Computed values

## TiNbO4 (I-4m2, no. 119), +1.6% uniaxial strain along [110], other dimensions held
DFT (PBEsol) results
net magnetic moment μ: 0.09 Bohr magnetons per atom

## CrNbS4 (Cmmm, no. 65), spins alternating (001) planes
revPBE results
net magnetic moment μ: 0.00 Bohr magnetons per atom

## InCrCN (P4/mmm, no. 123), on the lattice of InTiCN
AM05 results
net magnetic moment μ: 0.60 Bohr magnetons per atom

## ordered CoGe0.125Si0.875 (Pm, no. 6)
DFT (PBE) results
remark: doubtful
net magnetic moment μ: 0.15 Bohr magnetons per atom

## Ni3Pd (Fm-3m, no. 225)
DFT (PBEsol) results
net magnetic moment μ: 0.54 Bohr magnetons per atom
measured: Ni0.75Pd0.25 (alloy, Fm-3m): saturation moment per atom = 0.59 μB

## MgCr2O4 (Fd-3m, no. 227)
PBE+U results
remark: not the ground state
net magnetic moment μ: 0.86 Bohr magnetons per atom

## CaMn2Pb2 (I4/mmm, no. 139), spins alternating (001) planes
r2SCAN+rVV10 results
net magnetic moment μ: 0.00 Bohr magnetons per atom

## Ca2Fe2OS2F2 (I4/mmm)
vdW-DF-C09 results
net magnetic moment μ: 0.71 Bohr magnetons per atom